DFT-r2SCAN predicts that rhombohedral BaSrNi6 in R-3m (under an applied pressure of 6 GPa) has a lattice constant a of 3.991 angstrom, a lattice constant c of 30.16 angstrom, a density ρ of 6.910 g cm⁻³, a mean nearest-neighbor separation of 2.438 angstrom, a minimum first-shell distance around Sr of 2.757 angstrom and a longest Sr–neighbour distance in the first coordination sphere of 2.757 angstrom. DFT (LDA) predicts that tetragonal Na2O8IBr in I-4m2 has a volume per atom of 14.4 Å3/atom. DFT-HSE06 gives monoclinic TiV2NbO8 in P2/m (under an applied pressure of 7.5 GPa) a calculated bandgap of 0.00 eV. PET-MAD-S 1.6 (machine-learned potential) gives Rh8Ge in I4/mmm a minimum optical phonon frequency ω_min at the Γ point (imaginary modes negative) of 105.2 cm-1. SCAN gives hexagonal CaCuAs in P-62m (remark: doubtful: it includes the strain energy of another functional's geometry) a structural energy difference relative to the P63/mmc form of 105.2 meV atom⁻¹. DFT-r2SCAN gives orthorhombic RbTe in Pbam (+0.8% strain applied along the [100] axis) a volume per atom of 40.5 Å3/atom. PET-MAD-S 1.6 (machine-learned potential) predicts that orthorhombic Sr2Pd3O5 in Cmmm (under an applied pressure of 15 GPa) has a volume per atom of 12.4 Å3/atom. r2SCAN+rVV10 gives trigonal Hf2Zr2SSe7 in P3m1 (biaxially strained by +1.5% in the (0001) plane) a (0001) out-of-plane strain of -0.732 %. SevenNet-0 (machine-learned potential) predicts that trigonal Cd3Hg3S2Se4 in P3m1 has a K_0 of 45 GPa. MS1 predicts that hexagonal CePd2Zn3 in P6/mmm has a density of electronic states g(E) within roughly 0.2 eV on either side of the Fermi level of 1.171 states/eV per atom, a spin polarization near E_F of 54.56 % and a largest on-site spin moment of 0.813 μ_B. DFT-r2SCAN gives monoclinic Ba2Pd2TeSeO12 in C2 (constrained to the Ca2Pd2TeSeO12 lattice) a calculated bandgap of 1.90 eV. WC gives orthorhombic Li2Al in Cmcm a calculated bandgap of 0.00 eV. r2SCAN+rVV10 predicts that trigonal Sn2Ti2S3Te5 in P3m1 has a density ρ of 5.594 g cm⁻³, a mean nearest-neighbor separation of 2.722 angstrom, a lattice constant a of 3.655 angstrom, a lattice constant c of 27.39 angstrom and an average distance from the Sn site to its 6 nearest neighbors of 2.852 angstrom. DFT-r2SCAN gives tetragonal SrPt2SiGe in I4mm a formation energy of -0.85 eV/atom. rev-vdW-DF2 predicts that monoclinic AlAsSe in P21/m has an electron effective mass of 0.28 mₑ. DFT-HSE06 predicts that hexagonal Sc3Ir2Hg3 in P-62m (constrained to the Sc3Ir2Ag3 lattice) has an elastic constant C33 of 218.4 GPa, an elastic constant C44 of 55.56 GPa, a ν_VRH of 0.314, a polycrystalline longitudinal elastic wave velocity v_l of 4.160 km/s, a polycrystalline transverse sound velocity of 2.167 km/s and a Debye temperature (elastic) of 272.8 K. WC predicts that FeCoPdNi in P2/m (+1% biaxial strain in the (001) plane, other dimensions held) has a net magnetization of 1.39 μB per atom. Experiment gives unstrained FeCoPdNi (alloy, Fm-3m) a saturation moment per atom of 1.453 μB (50 K, isothermal magnetization). DFT-HSE06 gives Mn2Rh3Sb in P-3m1 (remark: doubtful: it includes the strain energy of another functional's geometry) a formation energy of -0.74 eV/atom. BEEF-vdW gives cubic Ti3Ru in Fm-3m (under an applied pressure of 10 GPa) a density of electronic states g(E) within roughly 0.2 eV on either side of the Fermi level of 1.553 states/eV per atom, a mean magnitude of the group velocity on the Fermi surface of 3.095 10⁵ m/s, a spin polarization near E_F of -10.52 % and a largest on-site spin moment of 0.701 μ_B. WC gives rhombohedral Sn3GeSe4 in R3m (+0.5% strain applied along the [0001] axis) (remark: doubtful: the gap is so narrow that the bands may be crossed or inverted) a calculated lowest direct band-gap energy E_dir of 0.109 eV. MACE-MPA-0 (machine-learned potential) predicts that tetragonal Ba4Hf3O10 in I4/mmm (remark: without LO-TO splitting) has a top zone-centre optical mode of 702 cm-1. DFT-r2SCAN predicts that monoclinic Nb2MnTe4 in C2/m (↑↑↓ spin order) has a density of electronic states g(E) within roughly 0.4 eV on either side of the Fermi level of 0.392 states/eV per atom, a spin polarization near E_F of 4.54 %, a largest on-site spin moment of 4.266 μ_B and an energy relative to the solution from a ferromagnetic initial guess of 2.043 meV per Mn atom. DFT-HSE06 predicts that orthorhombic SrSiOSe2 in P212121 has a lattice constant a of 4.690 angstrom, a b lattice parameter of 8.302 angstrom, a lattice constant c of 12.41 angstrom, a density ρ of 3.982 g cm⁻³ and a mean nearest-neighbor separation of 2.079 angstrom. PET-OMAD-S (machine-learned potential) predicts that Ag5Au2 in C2/m (-1% biaxial strain in the (100) plane) has a volume per atom of 16.6 Å3/atom.